Simulation summary

At the GGA-PBEsol level, CrCoAs (space group P4/nmm, no. 129) (+4.5% biaxial strain in the (001) plane, other dimensions held) shows a total magnetic moment per atom of 0.8 μB per atom.

According to GGA-PBEsol, HfMn3Fe3Ge6 (space group P2, no. 3) has a total magnetic moment per atom of 0.7 μB per atom.

According to vdW-DF-C09, NiPt (space group P-6m2, no. 187) (+1.2% uniaxial strain along [0001]) has a total magnetic moment per atom of 0.5 μB per atom. Measurements on unstrained Ni0.5Pt0.5 (alloy, Fm-3m) find a saturation moment per atom of 0.22 μB (average moment per atom).

According to DFT-LDA, IrNi2 (space group I4/mcm) has a total magnetic moment per atom of 0.3 μB per atom.

According to GGA-PBEsol, Fe2Co3Pt (space group Cmmm, no. 65) (+1.6% biaxial strain in the (100) plane, other dimensions held) has a total magnetic moment per atom of 1.8 μB per atom.

At the HSE level, CaMn2Te3 (space group P-3m1, no. 164) (remark: not the ground state) shows a total magnetic moment per atom of 1.7 μB per atom.

At the r²SCAN level, Mn2NiAgAl4 (space group Pmmm, no. 47) shows a total magnetic moment per atom of 0.7 μB per atom.

At the PBE+U level, GdAuAs (space group Pnma, no. 62) shows a total magnetic moment per atom of 2.4 μB per atom.